Mn5Si3-type Zr5Si3; OFR2; energy of formation -0.84 eV/atom; vs measured: formation enthalpy -576 kJ/mol, or -0.746 eV/atom (298 K)
orthorhombic iron ditelluride; rev-vdW-DF2; spin moment of Fe 0.00 μB
gallium monoarsenide; PBEsol, at 300 K with vibrations, on the crystal relaxed again in that; volume 22.8 Å³/atom; vs measured: volume 22.59 Å³/atom (diffraction)
Eu3In2P4 (No. 58); GGA-PBE; spin moment of Eu 6.73 μB